Calculated properties

rocksalt VN by DFT-PBEsol -> volume 8.5 Å³/atom; vs expt.: volume 8.82 Å³/atom (293 K, diffraction)
KTlCr2F6 [Fm-3m], +3% biaxial strain in the (001) plane by DFT-PBEsol -> density 5.186 g/cm3, mean nearest-neighbor separation 2.249 Å, shortest K nearest-neighbour distance 2.942 Å, maximum first-shell bond length around potassium 3.023 Å, strain component in the direction normal to (001) -2.355 %